Computed values

ordered AlAs0.5Sb0.5 [R3m], under biaxial strain of -1.5% in the (0001) plane
functional: LDA
theoretical minimum direct energy gap: 0.496 eV

costibite CoSbS [Pmn21], at 5 GPa
functional: GGA-PBEsol
unit cell dimension a: 3.537 angstrom
b-axis lattice constant: 4.731 angstrom
lattice constant c: 5.697 angstrom
mass density: 7.412 g/cm³
mean NN distance: 2.289 angstrom
shortest center-to-vertex distance in the S coordination polyhedron: 2.219 angstrom
measured: CoSbS (Pmn21): a = 3.608, b = 4.873, c = 5.852 Å (diffraction, on the paper's own axes); CoSbS (costibite, Pmn21) at ambient pressure: density = 6.89 g/cm³ (calculated from X-ray cell)

ordered InGa0.5Al0.5O3 [Cm]
functional: mBJ
CBM effective mass: 0.35 m_e

Ta5Ti2C6Si [R3m]
functional: SCAN
remark: doubtful: it includes the strain energy of another functional's geometry
E_f: -0.7 eV atom⁻¹

Hf8Al4CN3 [P-3m1]
functional: PET-OMat-S (machine-learned potential)
G_H: 94.44 GPa
aggregate Young's modulus Y (VRH): 233.2 GPa
elastic stiffness c11: 269.0 GPa
elastic stiffness c12: 71.10 GPa
elastic stiffness c13: 97.81 GPa
elastic stiffness c33: 245.1 GPa

ordered In0.25Ga0.75N [R3m]
functional: MACE-MPA-0 (machine-learned potential)
E_f: -0.3 eV atom⁻¹

FeNiB2 [P21/m]
functional: MACE-MPA-0 (machine-learned potential)
volume per atom: 8 Å³ per atom

CdTiO3 [Pnma]
functional: HSEsol
theoretical E_gap: 3.7 eV
measured: band gap = 2.8 eV (powder, diffuse reflectance)

ordered ZnSe0.4Te0.6 [R3m], +2% equibiaxial strain in (10-10), other strain components zero
functional: SevenNet-0+D3(BJ) (machine-learned potential)
strain energy: 7.432 meV/atom
mean in-plane stress σ_∥ (positive = tensile): 2.192 GPa

AgCuO [Cmme], [001] axis strained uniaxially by +1.2%
functional: GGA-PBE
remark: without LO-TO splitting
top zone-centre optical mode: 652 cm^-1

NbTi3O8 [C2/m], under biaxial strain of +2.4% in the (001) plane
functional: GGA-PBEsol
strain energy: 11.61 meV/atom
mean in-plane stress σ_∥ (positive = tensile): 7.265 GPa

MnNi2Ge2 [Cmcm], +1.8% shear strain between [010] and [100]
functional: GGA-PBE
total magnetic moment per atom: 0.7 μB/atom